Simulation summary

| crystal | space group | system | theory | remark | result | experimental value |
|---|---|---|---|---|---|---|
| WSiC2 | P63mc | +3% (0001) biaxial strain | PBE | - | cell volume per atom 12 Å³ per atom | - |
| CuAlO2 | I-42d | +2.4% (001) biaxial strain | PBEsol | doubtful | average DOS within approximately ±0.2 eV of the Fermi level 0.105 states/eV per atom; strain energy 5.170 meV/atom | - |
| MnFePtNi5 | Amm2 | - | PBE | - | cell volume per atom 12 Å³ per atom | - |
| TaNbCo4 | F-43m | -0.8% strain applied along the [001] axis | PET-OMat-S (machine-learned potential) | - | cell volume per atom 13 Å³ per atom | - |
| FePd | R-3m | - | PBEsol | - | average DOS within approximately ±0.2 eV of the Fermi level 0.920 states/eV per atom; avg. Fermi velocity vF 3.674 10⁵ m/s; spin polarization P close to the Fermi level -68.58 %; largest on-site spin moment 2.884 μB | FePd (CuAuI type, P4/mmm): ordered moment = 2.85 μB (for Fe) |
| GeSiN2O | Cm | -3.6% (001) biaxial strain | PBE0 | - | theoretical direct band gap 6.995 eV | - |
| ZrSiN2 | P4/mmm | - | PBE | - | D_calc 5.329 g cm⁻³; average nearest-neighbour interatomic distance 2.247 angstrom; a-axis length 3.178 angstrom; cell parameter along the c axis 4.545 angstrom; average distance from the Si site to its 6 nearest neighbors 2.256 angstrom | - |
| In | Pm-3m | - | PBEsol | - | D_calc 6.931 g cm⁻³; average nearest-neighbour interatomic distance 3.019 angstrom; a-axis length 3.019 angstrom; average distance from the In site to its 6 nearest neighbors 3.019 angstrom | In (face-centred tetragonal, I4/mmm): density = 7.3 g/cm³ (293 K) |
| NbMoS3Se | P3m1 | - | LDA | - | cell volume per atom 18 Å³ per atom | - |
| YFe3Ga4O12 | C2 | - | r²SCAN | - | magnetization M 0.2 μ_B/atom | - |
| antifluorite Li2Te | Fm-3m | at 1.5 GPa | PBEsol | - | directional harmonic mean hole mass ⟨1/mh*⟩⁻¹ 0.434 m0 | - |
| AgCu2Al | P3m1 | - | PW91 | - | formation enthalpy -0.1 eV per atom | - |
| GaAlN2 | R3m | keeping the InAlN2 lattice | MS2 | - | theoretical direct band gap 1.502 eV | - |
| Ti2Nb3VN6 | Cm | -2% biaxial strain in the (001) plane | PET-OMat-S (machine-learned potential) | - | strain energy 14.47 meV/atom; mean in-plane stress σ∥ (positive = tensile) -11.67 GPa | - |
| Li2BiNbO6 | R3 | - | HSEsol | - | theoretical electronic band gap 2.9 eV | - |
| MgSnO2 | P3m1 | keeping the MgZnO2 lattice | vdW-DF-cx | - | average DOS within approximately ±0.2 eV of the Fermi level 0.089 states/eV per atom | - |
| SiGe | R3m | -1% (11-20) biaxial strain | PBEsol | - | strain energy 2.577 meV/atom; mean in-plane stress σ∥ (positive = tensile) -1.881 GPa | - |
| Y6ScGaN8 | C2/m | - | PBEsol | - | formation enthalpy -1.6 eV per atom | - |
| Ru2GeSi | P21 | +1.6% strain applied along the [010] axis | PBE | - | strain energy 1.533 meV/atom; uniaxial normal stress (compression negative) 2.329 GPa | - |
| RbHgF3 | Pm-3m | - | PBE | - | cell volume per atom 20 Å³ per atom | volume = 17.86 Å³/atom (diffraction) |
| Sr2MgReO6 | Fm-3m | +3.6% shear, axes [001] and [110] | PBE | - | average nearest-neighbour interatomic distance 2.114 angstrom; shortest Sr–neighbor distance in the first coordination shell 2.775 angstrom; first-shell Sr bond distance (max.) 2.867 angstrom | - |
| CaTaO3 | Pm-3m | - | PBEsol | - | minimum optical phonon frequency ω_min at the Γ point (imaginary modes negative) -81.89 1/cm | - |
| MoAl5 | P6322 | -1% strain applied along the [0001] axis | PET-OMat-S (machine-learned potential) | - | strain energy 1.253 meV/atom; uniaxial normal stress (compression negative) -2.560 GPa | - |
| α-Ta2C | P-3m1 | - | SevenNet-0 (machine-learned potential) | - | minimum optical phonon frequency ω_min at the Γ point (imaginary modes negative) 118.3 1/cm | - |